HSE predicts that monoclinic ordered Hf0.5Ti0.5O2 (#14) has a calculated E_g of 3.8 eV. Experimentally, Hf0.5Ti0.5O2 (orthorhombic, Pbcn) has an optical gap of 3.42 eV (film, annealed, indirect allowed transition, XPS Hf:Ti 0.38:0.62, optical absorption).
GGA-PBE gives wurtzite CdS (P63mc) a lowest q = 0 optical phonon frequency ν_opt (minus sign if imaginary) of 43.47 cm^-1.
SCAN gives tetragonal PbK2F4 (#139) a calculated direct band gap of 3.905 eV.
GW (G₀W₀@PBE) gives tetragonal ordered Mg0.5Zn0.5O (#123) (under biaxial strain of -0.75% in the (100) plane) a calculated direct band gap of 4.260 eV. As measured, Mg0.5Zn0.5O (alloy, P63mc) has a band gap of 4.5 eV (film).
SevenNet-0 (machine-learned potential) predicts that hexagonal Gd2O3 (P-3m1) (-1.5% uniaxial strain along [1-100]) has a ΔE vs. the undeformed cell of 0.915 meV atom⁻¹ and an axial stress under uniaxial loading (tensile positive) of -1.382 GPa.
PBE+D3(BJ) predicts that rhombohedral Sr2NCl (strontium nitride chloride) (#166) ((0001) plane strained biaxially by +2%, remaining dimensions unchanged) has a calculated direct band gap of 1.915 eV.
GGA-PBE gives cubic perovskite cesium calcium chloride an incompressibility of 24 GPa. When it is measured, the bulk modulus is 25.3 GPa (cubic perovskite, 290 K, high-pressure neutron powder diffraction).
DFT-LDA gives marcasite iron ditelluride (#58) (remark: doubtful) an average DOS within approximately ±0.2 eV of the Fermi level of 0.133 states/eV per atom.